Relaxed structures from a DFT study of interstitial Ru in CdS (P63mc)

They can include metastable forms and reference structures, such as a clean host or a free molecule. Learned potentials proposed many of the starting structures, and made any amorphous part.

A periodic cell (24 Cd, 1 Ru and 24 S atoms, atomic moments summing to 1.8 μB), relaxed in r2SCAN+rVV10 with forces of up to 0.15 eV/Å left:
49
Lattice="8.2872 0 -6.7361 -4.1436 7.1769 -6.7361 4.1436 7.1769 6.7361" pbc="T T T"
Ru 4.747 7.469 -11.207
Cd 2.034 8.219 -10.074
Cd 4.006 4.928 -10.033
S 4.074 4.792 -7.512
S 2.056 8.319 -7.546
S 6.304 8.387 -7.376
Cd 1.962 5.933 -6.715
Cd 6.183 5.935 -6.741
Cd -2.203 6.121 -6.75
Cd 4.123 9.513 -6.744
Cd 8.365 9.639 -6.592
S 4.219 2.399 -4.256
S 8.152 2.447 -4.191
S -1.995 5.787 -4.196
S 2.068 5.949 -4.178
S 6.202 6.006 -4.2
S 4.161 9.528 -4.202
S 0.215 9.687 -4.234
S 5.977 13.043 -4.227
S 8.304 9.669 -4.088
Cd 4.166 4.757 -3.386
Cd 6.257 8.396 -3.375
Cd 0.118 4.672 -3.26
Cd 8.27 4.878 -3.34
Cd 2.148 8.32 -3.329
Cd 3.949 11.875 -3.312
Cd -1.655 8.566 -3.091
S 2.145 1.261 -1.007
S 4.107 4.785 -0.855
S 10.333 8.318 -0.87
S -0.052 11.952 -0.858
S -0.05 4.676 -0.764
S 8.236 4.726 -0.841
S 2.033 8.338 -0.805
S 6.189 8.381 -0.837
S 4.004 11.978 -0.796
Cd 6.18 5.977 -0.053
Cd 0.034 2.213 -0.013
Cd 4.154 2.396 -0.022
Cd 2.014 5.929 -0.027
Cd 10.308 5.944 -0.009
Cd 4.106 9.574 -0.037
Cd 8.292 9.553 -0.046
S 2.038 6 2.506
S 6.172 6.015 2.473
S 4.141 9.546 2.492
Cd 6.274 8.414 3.212
Cd 2.071 8.393 3.347
Cd 4.124 4.879 3.362

A periodic cell (24 Cd, 1 Ru and 24 S atoms, charge -1, atomic moments summing to 1 μB), relaxed in r2SCAN+rVV10:
49
Lattice="8.2872 0 -6.7361 -4.1436 7.1769 -6.7361 4.1436 7.1769 6.7361" pbc="T T T"
Ru 4.422 7.308 -11.317
Cd 4.193 4.915 -9.994
Cd 2.182 8.344 -10.022
Cd 6.327 8.421 -9.788
S 4.076 4.794 -7.483
S 2.064 8.359 -7.499
S 6.248 8.355 -7.316
Cd 8.259 2.101 -6.713
Cd 1.954 5.948 -6.706
Cd 6.22 5.889 -6.704
Cd 4.119 9.6 -6.708
S 4.284 2.38 -4.259
S 8.405 2.504 -4.19
S 2.052 5.929 -4.169
S -1.886 6.014 -4.238
S 6.175 6.044 -4.168
S -0.009 9.533 -4.23
S 4.112 9.59 -4.167
S 8.321 9.706 -4.183
S 6.138 13.118 -4.246
Cd 4.147 4.745 -3.388
Cd 2.054 8.344 -3.398
Cd 6.254 8.468 -3.428
Cd 0.027 4.634 -3.323
Cd 8.254 4.884 -3.348
Cd 4.084 11.986 -3.345
S 2.106 1.237 -1.078
S 10.276 8.352 -1.018
S -0.053 11.905 -1.021
S 4.126 4.754 -0.852
S 2.036 8.325 -0.859
S 6.193 8.392 -0.885
S -0.07 4.604 -0.809
S 8.342 4.798 -0.831
S 3.992 12.029 -0.829
Cd 1.982 5.896 -0.114
Cd 6.224 5.974 -0.121
Cd 4.103 9.612 -0.14
Cd 4.08 2.343 -0.023
Cd 10.474 6.044 -0.004
Cd 8.295 9.546 -0.047
Cd 0.06 9.637 0.034
Cd 1.827 13.293 -0.013
S 2.022 5.998 2.423
S 6.197 5.951 2.411
S 4.2 9.516 2.392
Cd 4.098 4.785 3.19
Cd 2.097 8.397 3.203
Cd 6.316 8.353 3.155

A periodic cell (24 Cd, 1 Ru and 24 S atoms, charge -1, atomic moments summing to 0.9 μB), relaxed in r2SCAN+rVV10 with forces of up to 0.23 eV/Å left:
49
Lattice="8.2872 0 -6.7361 -4.1436 7.1769 -6.7361 4.1436 7.1769 6.7361" pbc="T T T"
Ru 4.223 7.358 -11.228
Cd 4.199 4.887 -9.952
Cd 2.093 8.385 -9.978
Cd 6.258 8.396 -9.849
S 4.105 4.764 -7.451
S 2.041 8.382 -7.458
S 6.268 8.351 -7.357
Cd 8.251 2.181 -6.756
Cd 6.236 5.904 -6.692
Cd 1.996 5.963 -6.708
Cd 4.146 9.575 -6.718
S 8.358 2.526 -4.269
S -1.989 5.986 -4.309
S 6.229 13.112 -4.329
S 4.218 2.383 -4.217
S 2.05 5.956 -4.171
S 6.193 6.027 -4.159
S -0.036 9.511 -4.202
S 4.128 9.592 -4.177
S 8.308 9.693 -4.174
Cd -0.026 4.716 -3.38
Cd 4.137 4.769 -3.384
Cd 8.29 4.861 -3.36
Cd 2.063 8.368 -3.397
Cd 6.251 8.445 -3.416
Cd 4.19 11.999 -3.375
S 2.089 1.213 -1.021
S 10.292 8.346 -1.01
S -0.008 11.888 -1.034
S -0.055 4.657 -0.857
S 2.049 8.333 -0.855
S 6.205 8.374 -0.87
S 4.062 12.013 -0.855
S 4.131 4.758 -0.844
S 8.334 4.774 -0.844
Cd 1.997 5.91 -0.095
Cd 6.235 5.96 -0.095
Cd 10.474 6.003 -0.084
Cd 4.118 9.598 -0.116
Cd 1.897 13.233 -0.061
Cd 4.061 2.365 0.011
Cd 8.305 9.508 -0.009
Cd 0.059 9.623 0.044
S 2.067 5.987 2.438
S 6.254 5.956 2.437
S 4.171 9.542 2.416
Cd 4.158 4.771 3.183
Cd 2.076 8.387 3.212
Cd 6.249 8.36 3.207

A periodic cell (24 Cd, 1 Ru and 24 S atoms, charge +1, atomic moments summing to 2.6 μB), relaxed in r2SCAN+rVV10:
49
Lattice="8.2872 0 -6.7361 -4.1436 7.1769 -6.7361 4.1436 7.1769 6.7361" pbc="T T T"
Ru 4.405 7.325 -11.248
Cd 6.38 8.449 -9.823
S 4.104 4.772 -7.46
S 2.046 8.371 -7.469
S 6.243 8.358 -7.372
Cd 6.206 5.925 -6.681
Cd 2.021 5.97 -6.678
Cd 4.128 9.56 -6.691
S -2.065 5.845 -4.27
S 4.116 2.42 -4.223
S 8.171 2.452 -4.239
S 2.081 6.027 -4.156
S 6.22 5.955 -4.158
S 8.279 9.54 -4.17
S 0.008 9.559 -4.195
S 4.177 9.621 -4.166
S 6.335 13.227 -4.241
Cd 6.205 8.347 -3.362
Cd 4.19 12.004 -3.357
Cd 0.108 4.74 -3.313
Cd 4.134 4.79 -3.346
Cd 8.337 4.894 -3.322
Cd 2.111 8.427 -3.348
Cd 6.07 1.263 -3.212
Cd 8.29 11.829 -3.199
S 2.079 1.213 -0.939
S 10.309 8.338 -0.899
S -0.028 11.929 -0.907
S -0.036 4.738 -0.811
S 4.125 4.767 -0.821
S 8.275 4.75 -0.82
S 2.054 8.357 -0.825
S 6.187 8.365 -0.833
S 4.125 11.988 -0.842
Cd -0.031 2.302 -0.087
Cd 10.356 5.959 -0.069
Cd 4.121 9.583 -0.051
Cd 2.009 13.184 -0.119
Cd 4.085 2.389 0.012
Cd 2.042 5.958 -0.038
Cd 6.196 5.971 -0.039
Cd 8.269 9.518 -0.011
Cd 0.053 9.605 0.053
S 2.113 5.963 2.495
S 6.279 5.987 2.494
S 4.122 9.593 2.485
Cd 4.208 4.794 3.299
Cd 2.091 8.352 3.311
Cd 6.188 8.384 3.27

A periodic cell (24 Cd, 1 Ru and 24 S atoms, net moment 2 μB), relaxed in DD-RSH-CAM:
49
Lattice="8.2872 0 -6.7361 -4.1436 7.1769 -6.7361 4.1436 7.1769 6.7361" pbc="T T T"
Ru 4.217 7.236 -11.322
Cd 4.168 4.791 -9.987
Cd 2.059 8.386 -9.989
Cd 6.254 8.396 -9.956
S 4.136 4.769 -7.49
S 2.05 8.371 -7.49
S 6.236 8.374 -7.465
Cd 2.047 5.966 -6.709
Cd 6.22 5.959 -6.7
Cd 4.138 9.562 -6.71
S 8.27 2.48 -4.293
S -1.999 5.933 -4.317
S 6.184 13.136 -4.289
S 4.189 2.386 -4.215
S 2.081 5.976 -4.182
S 6.216 6.003 -4.175
S -0.03 9.547 -4.209
S 4.134 9.569 -4.183
S 8.29 9.624 -4.196
Cd 0.031 4.743 -3.371
Cd 4.154 4.769 -3.381
Cd 8.304 4.84 -3.363
Cd 2.053 8.378 -3.383
Cd 6.235 8.405 -3.386
Cd 4.126 11.965 -3.39
S 2.085 1.205 -0.959
S -0.033 4.756 -0.853
S 10.334 8.362 -0.94
S -0.006 11.943 -0.938
S 4.141 11.973 -0.868
S 4.128 4.766 -0.846
S 8.293 4.757 -0.846
S 2.054 8.372 -0.848
S 6.223 8.369 -0.85
Cd -0.008 2.328 -0.091
Cd 2.042 5.964 -0.07
Cd 6.213 5.965 -0.071
Cd 10.38 5.982 -0.087
Cd 4.139 9.572 -0.078
Cd 2.04 13.179 -0.113
Cd 4.086 2.378 -0.004
Cd 8.313 9.527 -0.01
Cd 0.025 9.618 0.014
S 2.066 5.992 2.468
S 6.22 5.968 2.467
S 4.16 9.568 2.46
Cd 6.235 8.369 3.249
Cd 4.138 4.786 3.265
Cd 2.08 8.388 3.267

A periodic cell (24 Cd, 1 Ru and 24 S atoms, charge -1, net moment 1 μB), relaxed in DD-RSH-CAM with forces of up to 0.19 eV/Å left:
49
Lattice="8.2872 0 -6.7361 -4.1436 7.1769 -6.7361 4.1436 7.1769 6.7361" pbc="T T T"
Ru 4.693 7.485 -11.157
Cd 4.024 5.061 -10.08
Cd 2.221 8.135 -10.118
S 2.064 8.31 -7.555
S 4.072 4.792 -7.526
S 6.311 8.408 -7.415
Cd 4.188 2.392 -6.763
Cd 6.176 5.958 -6.771
Cd 4.126 9.517 -6.759
Cd 1.947 5.922 -6.737
Cd -2.203 6.131 -6.699
Cd 6.187 13.138 -6.656
Cd 8.357 9.642 -6.601
S 4.324 2.363 -4.236
S 8.358 2.519 -4.185
S 2.031 5.861 -4.184
S -1.895 5.99 -4.189
S 6.163 6.073 -4.215
S 4.111 9.472 -4.205
S 0.241 9.71 -4.236
S 5.858 12.949 -4.196
S 8.339 9.733 -4.094
Cd 2.218 1.217 -3.514
Cd 4.166 4.74 -3.408
Cd 2.107 8.23 -3.351
Cd 6.276 8.474 -3.383
Cd 0.012 4.609 -3.283
Cd 8.166 4.877 -3.32
Cd 3.841 11.812 -3.311
Cd -1.678 8.6 -3.165
S 2.159 1.253 -1.003
S 4.103 4.789 -0.865
S 10.358 8.312 -0.861
S -0.065 4.664 -0.783
S 8.24 4.75 -0.822
S 2.026 8.318 -0.817
S 6.22 8.387 -0.836
S 3.981 11.942 -0.799
S -0.051 11.972 -0.845
Cd 0.059 2.198 0.042
Cd 4.169 2.388 -0.027
Cd 1.994 5.905 -0.018
Cd 6.179 5.975 -0.039
Cd 4.108 9.547 -0.041
S 1.961 6.013 2.517
S 6.097 6.006 2.482
S 4.184 9.478 2.488
Cd 4.035 4.891 3.374
Cd 2.072 8.397 3.355

A periodic cell (24 Cd, 1 Ru and 24 S atoms, charge -2), relaxed in DD-RSH-CAM with forces of up to 0.17 eV/Å left:
49
Lattice="8.2872 0 -6.7361 -4.1436 7.1769 -6.7361 4.1436 7.1769 6.7361" pbc="T T T"
Ru 4.668 7.474 -11.282
Cd 3.954 5.092 -10.13
Cd 2.236 8.094 -10.147
S 4.034 4.79 -7.555
S 2.107 8.343 -7.566
S 6.258 8.393 -7.329
Cd 6.199 5.898 -6.866
Cd 1.929 5.946 -6.764
Cd 4.117 9.683 -6.776
Cd 8.343 9.63 -6.631
Cd -2.32 6.156 -6.55
Cd 6.84 13.487 -6.258
S 4.329 2.346 -4.284
S 6.173 6.048 -4.268
S 0.174 9.667 -4.287
S 2.025 5.831 -4.202
S 4.052 9.496 -4.195
S 8.324 9.742 -4.126
S 8.478 2.478 -3.999
S 5.716 12.902 -4.05
S -1.909 6.146 -3.831
Cd 6.24 8.468 -3.457
Cd -0.02 4.563 -3.353
Cd 4.178 4.723 -3.446
Cd 2.053 8.212 -3.408
Cd 8.163 4.888 -3.269
Cd 3.688 11.793 -3.169
Cd -1.716 8.646 -3.053
S 2.187 1.227 -1.055
S -0.036 11.885 -0.962
S 4.169 4.79 -0.903
S 2.004 8.292 -0.867
S 6.189 8.372 -0.897
S 10.33 8.363 -0.932
S -0.035 4.569 -0.804
S 8.449 4.891 -0.787
S 3.884 11.967 -0.654
Cd 4.164 2.373 -0.091
Cd 2.01 5.866 -0.102
Cd 6.303 5.94 -0.085
Cd 4.087 9.512 -0.073
Cd 8.301 9.555 -0.083
Cd 0.08 2.113 0.108
S 1.918 6.014 2.421
S 6.042 5.976 2.435
S 4.179 9.431 2.45
Cd 6.376 8.352 3.19
Cd 3.957 4.867 3.292
Cd 2.047 8.369 3.315

A periodic cell (24 Cd, 1 Ru and 24 S atoms, charge +1, net moment 1 μB), relaxed in DD-RSH-CAM:
49
Lattice="8.2872 0 -6.7361 -4.1436 7.1769 -6.7361 4.1436 7.1769 6.7361" pbc="T T T"
Ru 4.131 7.23 -12.631
Cd 4.165 4.709 -10.017
Cd 6.207 8.461 -10.047
S 4.172 4.672 -7.501
S 1.984 8.335 -7.532
S 6.172 8.405 -7.529
Cd 6.1 12.899 -6.879
Cd 8.242 2.77 -6.727
Cd 2.14 5.952 -6.709
Cd 6.124 6.037 -6.676
Cd -0.142 9.463 -6.707
Cd 4.055 9.514 -6.71
Cd 8.301 9.493 -6.666
Cd 4.216 2.267 -6.618
S -2.296 6.131 -4.358
S 6.45 13.3 -4.315
S 8.263 2.467 -4.182
S 2.04 6.043 -4.189
S 6.139 6.001 -4.153
S 0.005 9.551 -4.191
S 4.189 9.64 -4.188
S 4.061 2.385 -4.093
S 8.338 9.517 -4.127
Cd -0.119 4.939 -3.503
Cd 4.268 12.076 -3.519
Cd 8.246 4.863 -3.365
Cd 2.116 8.442 -3.353
Cd 1.949 1.239 -3.272
Cd 6.185 1.288 -3.309
Cd 4.067 4.795 -3.313
Cd 6.22 8.389 -3.326
Cd 10.423 8.364 -3.242
S 4.292 11.913 -0.958
S -0.065 5.017 -0.941
S -0.001 11.846 -0.882
S 4.054 4.708 -0.776
S 8.126 4.722 -0.834
S 6.268 8.337 -0.79
S 2.114 8.411 -0.818
S 1.836 1.111 -0.695
S 10.517 8.272 -0.659
Cd 2.195 12.93 -0.201
Cd 2.064 6.042 0.02
Cd 6.091 5.963 0.043
Cd 4.21 9.553 0.006
S 2.071 6.004 2.571
S 6.237 6.033 2.582
S 4.092 9.678 2.551
Cd 4.162 4.766 3.311

A periodic cell (24 Cd, 1 Ru and 24 S atoms, charge +1, net moment 3 μB), relaxed in DD-RSH-CAM with forces of up to 0.12 eV/Å left:
49
Lattice="8.2872 0 -6.7361 -4.1436 7.1769 -6.7361 4.1436 7.1769 6.7361" pbc="T T T"
Ru 4.133 7.216 -12.469
S 4.168 4.746 -7.552
S 2.012 8.348 -7.558
S 6.193 8.43 -7.559
Cd 2.132 5.974 -6.72
Cd 6.146 6.054 -6.709
Cd 4.083 9.518 -6.721
Cd -0.044 9.552 -6.704
Cd 8.275 9.587 -6.7
S 8.273 2.328 -4.271
S -2.141 6.029 -4.256
S 6.271 13.19 -4.254
S 4.099 2.411 -4.156
S 2.076 6.027 -4.199
S 6.175 5.981 -4.19
S 8.285 9.537 -4.168
S 0.021 9.599 -4.167
S 4.162 9.575 -4.2
Cd 8.246 4.771 -3.432
Cd -0.011 4.856 -3.427
Cd 4.164 11.977 -3.434
Cd 2.032 1.224 -3.31
Cd 6.152 1.229 -3.34
Cd 4.112 4.803 -3.323
Cd -2.026 8.417 -3.338
Cd 2.093 8.407 -3.338
Cd 6.206 8.366 -3.33
Cd 10.353 8.367 -3.302
Cd 8.29 11.898 -3.333
Cd 0.001 11.974 -3.317
S 8.117 4.703 -0.893
S -0.028 4.987 -0.887
S 4.272 11.894 -0.89
S 1.996 1.179 -0.752
S 4.075 4.77 -0.793
S 6.215 8.347 -0.796
S 2.067 8.423 -0.803
S -0.021 12.014 -0.754
S 10.383 8.348 -0.747
Cd -0.031 2.671 -0.125
Cd 10.134 5.848 -0.109
Cd 2.258 13.038 -0.117
Cd 6.123 5.972 0.048
Cd 2.079 6.051 0.056
Cd 4.159 9.536 0.05
Cd 8.279 9.536 0.05
S 2.06 5.974 2.59
S 6.211 6.011 2.584
S 4.109 9.606 2.589

A periodic cell (24 Cd and 24 S atoms), relaxed in DD-RSH-CAM with forces of up to 0.18 eV/Å left:
48
Lattice="8.2872 0 -6.7361 -4.1436 7.1769 -6.7361 4.1436 7.1769 6.7361" pbc="T T T"
S 4.135 4.776 -7.59
S 2.063 8.375 -7.59
S 6.208 8.373 -7.59
Cd 2.072 5.976 -6.759
Cd 6.202 5.987 -6.755
Cd 4.13 9.57 -6.76
Cd 8.279 9.567 -6.747
S 4.143 2.406 -4.208
S 8.282 2.402 -4.213
S -2.071 5.998 -4.217
S 2.078 5.997 -4.217
S 6.206 5.991 -4.214
S 0.009 9.571 -4.213
S 4.15 9.579 -4.218
S 8.283 9.57 -4.213
S 6.226 13.161 -4.217
Cd 2.073 1.206 -3.383
Cd 6.212 1.201 -3.389
Cd 0.008 4.811 -3.386
Cd 4.14 4.796 -3.372
Cd 8.278 4.797 -3.389
Cd -2.07 8.388 -3.389
Cd 2.085 8.387 -3.377
Cd 6.214 8.378 -3.374
Cd 4.149 11.969 -3.392
Cd 8.296 11.96 -3.39
S -0.008 4.816 -0.85
S 8.258 4.779 -0.851
S 4.153 11.956 -0.853
S 2.056 1.194 -0.845
S 4.131 4.781 -0.837
S 2.067 8.376 -0.841
S 6.204 8.373 -0.838
S 10.352 8.37 -0.841
S -0.007 11.961 -0.846
Cd -0.012 2.402 -0.019
Cd 4.133 2.385 -0.011
Cd 2.06 5.991 -0.004
Cd 6.199 5.973 -0.007
Cd 10.349 5.972 -0.024
Cd 4.142 9.576 -0.005
Cd 8.278 9.563 -0.005
Cd 2.071 13.153 -0.023
S 2.07 5.996 2.533
S 6.212 5.986 2.53
S 4.149 9.587 2.532
Cd 4.141 4.785 3.352
Cd 2.074 8.389 3.357

A periodic cell (24 Cd, 1 Ru and 24 S atoms, charge +1, net moment 3 μB), relaxed in HSE06 with forces of up to 0.10 eV/Å left:
49
Lattice="8.2872 0 -6.7361 -4.1436 7.1769 -6.7361 4.1436 7.1769 6.7361" pbc="T T T"
Ru 4.131 7.213 -12.463
S 4.161 4.753 -7.551
S 2.013 8.354 -7.556
S 6.193 8.422 -7.555
Cd 4.132 2.368 -6.686
Cd 2.122 5.977 -6.72
Cd 6.153 6.047 -6.714
Cd 4.084 9.521 -6.72
Cd -0.043 9.559 -6.698
Cd 8.274 9.584 -6.695
S 8.272 2.322 -4.257
S -2.156 6.039 -4.253
S 6.286 13.201 -4.255
S 4.089 2.416 -4.157
S 2.067 6.021 -4.198
S 6.178 5.981 -4.193
S 8.285 9.53 -4.163
S 0.028 9.605 -4.166
S 4.16 9.578 -4.198
Cd 8.246 4.77 -3.429
Cd -0.02 4.853 -3.431
Cd 4.175 11.975 -3.433
Cd 2.033 1.218 -3.314
Cd 6.141 1.235 -3.336
Cd 4.111 4.806 -3.327
Cd -2.019 8.424 -3.334
Cd 2.094 8.402 -3.336
Cd 6.204 8.363 -3.33
Cd 10.356 8.366 -3.308
Cd 8.287 11.892 -3.33
Cd 0.004 11.982 -3.321
S 8.126 4.71 -0.888
S -0.026 4.968 -0.889
S 4.262 11.894 -0.89
S 1.999 1.185 -0.757
S 4.076 4.771 -0.797
S 6.22 8.348 -0.798
S 10.375 8.348 -0.752
S 2.066 8.424 -0.803
S -0.016 12.004 -0.764
Cd -0.034 2.656 -0.121
Cd 10.143 5.851 -0.11
Cd 2.254 13.045 -0.114
Cd 6.125 5.973 0.046
Cd 2.077 6.05 0.05
Cd 4.162 9.533 0.05
S 2.056 5.974 2.585
S 6.222 6.003 2.583
S 4.114 9.607 2.587

A periodic cell (24 Cd, 1 Ru and 24 S atoms, charge +1, net moment 3 μB), relaxed in DD-RSH-CAM with forces of up to 0.18 eV/Å left:
49
Lattice="8.2872 0 -6.7361 -4.1436 7.1769 -6.7361 4.1436 7.1769 6.7361" pbc="T T T"
Ru 4.276 7.345 -11.395
S 4.136 4.754 -7.527
S 2.05 8.37 -7.51
S 6.218 8.368 -7.485
Cd 2.067 5.963 -6.737
Cd 6.204 5.953 -6.725
Cd 4.131 9.571 -6.732
S 8.197 2.491 -4.291
S -2.091 5.88 -4.263
S 4.105 2.407 -4.237
S 2.083 6.01 -4.213
S 6.206 5.963 -4.202
S 8.283 9.489 -4.223
S 0.004 9.568 -4.217
S 4.16 9.6 -4.208
S 6.29 13.177 -4.229
Cd 0.072 4.768 -3.392
Cd 4.131 4.785 -3.379
Cd 8.317 4.903 -3.357
Cd 6.192 8.349 -3.385
Cd 2.095 8.401 -3.391
Cd 4.15 11.976 -3.388
Cd 8.295 11.776 -3.275
Cd 6.079 1.276 -3.249
Cd -1.957 8.432 -3.213
S 2.064 1.19 -0.906
S -0.016 4.817 -0.88
S 4.131 4.762 -0.851
S 10.351 8.343 -0.885
S 2.07 8.374 -0.863
S 6.211 8.358 -0.856
S -0.011 11.945 -0.882
S 4.162 11.958 -0.868
S 8.272 4.767 -0.849
Cd -0.015 2.427 -0.156
Cd 2.073 5.984 -0.055
Cd 10.343 5.95 -0.067
Cd 4.143 9.56 -0.054
Cd 2.08 13.136 -0.119
Cd 4.089 2.384 -0.013
Cd 6.194 5.969 -0.045
Cd 8.293 9.517 -0.029
Cd 0.031 9.582 -0.011
S 2.106 5.967 2.481
S 6.248 5.982 2.492
S 4.131 9.587 2.485
Cd 4.179 4.793 3.318
Cd 2.1 8.347 3.315
Cd 6.187 8.373 3.297
